DFT results

Calculations on monoclinic W$_4$CuAgAl$_6$ [C2/m] with r2SCAN meta-GGA yield a volumetric mass density of 9.945 g/cm³, an average nearest-neighbor distance ⟨d$_{NN}$⟩ of 2.665 Å, an a-axis length of 7.977 Å, a cell parameter along the b axis of 7.264 Å, a lattice parameter c of 6.462 Å and a lattice angle β of the conventional cell of 107.6 °.
Calculations on CaAg2GeS4 [I222] with SevenNet-0 (machine-learned potential) yield a lowest zone-center optical phonon frequency (negative if imaginary) of 47.77 cm^-1.
Calculations on monoclinic SnGe$_2$Pb$_2$ [Cm] with HISS yield an average DOS within approximately ±0.2 eV of the Fermi level of 0.084 states/eV per atom.
Calculations on tetragonal LaB$_2$C$_2$ [I4/mcm] with r2SCAN meta-GGA yield a mean atomic volume of 11.6 Å^3/atom. Experimentally, LaB2C2 (P4/mbm) has a volume of 11.55 Å³/atom (diffraction).
Calculations on rhombohedral Mg$_2$Pb$_3$S$_3$Se$_2$ [R$\bar{3}$m] with r2SCAN meta-GGA yield an electron effective mass m* of 0.31 m₀.
With PET-MAD-S 1.6 (machine-learned potential), we obtain for tetragonal Ba$_2$LaTaO$_6$ [I4/m] a mean atomic volume of 16.1 Å^3/atom.
With DFT (PBEsol), we obtain for rhombohedral VGaO$_2$ [R$\bar{3}$m] a lowest zone-center optical phonon frequency (negative if imaginary) of 85.14 cm^-1.
Calculations on β-BeO (uniaxial strain ∥ [001]: +1%, transverse dimensions constant) with r2SCAN meta-GGA yield a calculated band gap of 7.95 eV. In the lab, unstrained BeO (P63mc) shows a band gap of 10.4 eV.